formula & symmetry & system & expt. & functional & remark & result \\
\hline
CrNbO4 & I-4m2 & +1% biaxial strain in the (001) plane & - & DFT (r2SCAN) & - & total magnetic moment per atom 0.50 Bohr magnetons per atom \\
O9 Sr3 Ti2 Zr1 & P-3m1, no. 164 & +2.25% shear deformation between [11-20] and [0001] & - & DFT (PBEsol) & - & m_e* 0.59 m0 \\
Fe6 Ge1 Si1 & P4/mmm, no. 123 & ε_biax = +2% in the (001) plane, all other strains zero & - & DFT (PBEsol) & - & average DOS within approximately ±0.2 eV of the Fermi level 0.779 states/eV per atom; spin polarisation near the Fermi level -66.25 %; maximum local spin moment 2.198 μ_B; E(ε) − E(0) 11.91 meV atom⁻¹; mean in-plane stress σ_∥ (positive = tensile) 8.190 GPa \\
WMoO6 & P4mm & +1.6% uniaxial strain along [100] & - & HSEsol & doubtful: it includes the strain energy of another functional's geometry & E(ε) − E(0) 6.806 meV atom⁻¹ \\
GaAl3O6 & Cm & +1.6% uniaxial strain along [001], other dimensions held & - & DFT (PBE) & - & m_e* 0.35 m0 \\
B2 RuHf & - & - & volume = 16.90 Å³/atom (diffraction) & revPBE & - & cell volume per atom 17.4 A^3/atom \\
Al2 Ir1 Rh1 & P4/mmm, no. 123 & cell parameters taken from RhCoAl2 & - & DFT (r2SCAN) & - & mean nearest-neighbour distance 2.513 Å; ⟨d_NN⟩ (Ir site, 8-fold coordination) 2.532 Å \\
Ge3 N8 Si2 Sn1 & Pm, no. 6 & -1% strain applied along the [100] axis & - & MACE-MPA-0 (machine-learned potential) & - & E(ε) − E(0) 0.665 meV atom⁻¹; uniaxial tensile stress (negative in compression) -1.714 GPa \\
Ag2 In1 Sb1 & P4/mmm, no. 123 & - & - & DFT (PBEsol) & - & cell parameter a 4.437 Å; lattice parameter c 4.214 Å; volumetric mass density 9.056 g cm⁻³; mean nearest-neighbour distance 3.059 Å \\
C3 N1 Ti4 & R-3m, no. 166 & +0.75% biaxial strain parallel to (0001) & - & DFT (PBE) & - & cell parameter a 3.073 Å; lattice parameter c 29.74 Å; volumetric mass density 4.945 g cm⁻³; mean nearest-neighbour distance 2.147 Å; distance from titanium to the closest atom in its first coordination shell 2.131 Å; longest Ti bond length in the first coordination shell 2.191 Å \\
Cd6 S3 Se2 Te1 & Cm, no. 8 & - & - & DFT-LDA & - & cell volume per atom 26.5 A^3/atom \\
Ba1 C2 Mn1 O6 & R-3c, no. 167 & - & - & PBE+U & - & cell volume per atom 13.5 A^3/atom \\
Ba3 Hf1 O9 Ti2 & Cmmm, no. 65 & +1% strain applied along the [100] axis & - & MACE-MPA-0 (machine-learned potential) & - & E(ε) − E(0) 1.070 meV atom⁻¹; uniaxial tensile stress (negative in compression) 2.485 GPa \\
Be3 In1 & P-6m2, no. 187 & - & - & AM05 & - & calculated electronic band gap 0.00 eV \\
Au1 Cu1 In2 O4 & C2/m, no. 12 & -0.8% strain applied along the [100] axis & - & DFT (PBEsol) & - & E(ε) − E(0) 0.614 meV atom⁻¹; uniaxial tensile stress (negative in compression) -1.486 GPa \\
Al1 As3 Ga2 & R3, no. 146 & - & - & PET-OMat-S (machine-learned potential) & - & E_f -0.38 eV atom⁻¹ \\
Ag1 Pt2 Zn1 & P4/mmm, no. 123 & - & - & DFT-LDA & - & cell volume per atom 14.4 A^3/atom \\
La5YO9 & R3 & - & - & MACE-MPA-0 (machine-learned potential) & - & cell volume per atom 16.1 A^3/atom \\
HgZn3S2Se2 & Amm2 & +1% biaxial strain in the (010) plane & - & PBEsol+D3 & - & calculated electronic band gap 0.67 eV \\
Al5 Cu1 Mo1 W1 & P4/mmm, no. 123 & - & - & PW91 & doubtful & average DOS within approximately ±0.2 eV of the Fermi level 0.129 states/eV per atom \\
Al2 As1 Sb1 & R3m, no. 160 & - & - & DFT-LDA & - & frequency of the lowest Γ-point optical mode (negative values denote imaginary frequencies) 57.70 cm-1 \\
Ga1 N2 Sc1 & R-3m, no. 166 & - & - & r²SCAN+rVV10 & - & calculated electronic band gap 1.24 eV \\
T1-phase NaNbO3 & Cmcm & - & NaNbO3 (Pbcm): volume = 11.92 Å³/atom (diffraction) & MACE-MPA-0 (machine-learned potential) & - & cell volume per atom 12.4 A^3/atom \\
In2PAs & P-4m2 & -1% biaxial strain in the (110) plane & - & PET-OMAD-S (machine-learned potential) & - & cell volume per atom 26.5 A^3/atom \\